Task: estimate the HSE06 hybrid DFT result for CoRh3As4P4 (space group No. 1).
Answer: average volume per atom 15.4 Å³ per atom

Q: What does MACE-MPA-0 (machine-learned potential) give for SnO2 (space group P42/nmc)?
A: The average volume per atom is 11.8 Å³ per atom.
When SnO2 (P42/mnm) is measured, the volume is 11.91 Å³/atom (diffraction).